Calculated properties

- AlGa2N3 in Cc, #9: GGA-PBE harmonic mean of the directional hole effective masses 0.479 mₑ
- HfPd2Te4Se2 in P3m1, -1.6% biaxial strain in the (0001) plane: LDA density of electronic states g(E) within roughly 0.2 eV on either side of the Fermi level 0.487 states/eV per atom
- B3 ZnO: LDA bulk modulus 158 GPa; vs experiment: ZnO (P63mc): bulk modulus = 143 GPa
- cubic Rb2SiF6 in Fm-3m, #225, +1% uniaxial strain parallel to [001]: r²SCAN theoretical smallest direct gap 8.247 eV
- anatase-type ZrO2, -0.75% uniaxial strain parallel to [001]: MACE-MPA-0 (machine-learned potential) E_strain 0.319 meV/atom, σ (uniaxial, tension positive) -0.910 GPa
- Ti2Nb2VN5 in I4mm, #107, biaxially strained by -1% in the (100) plane: GGA-PBEsol (remark: doubtful) E_strain 3.374 meV/atom
- CdSMoO6, sheet: r²SCAN conduction band minimum below the vacuum level 5.81 eV
- Rb2PNO6 in Pm: vdW-DF-cx theoretical band gap E_g 3.05 eV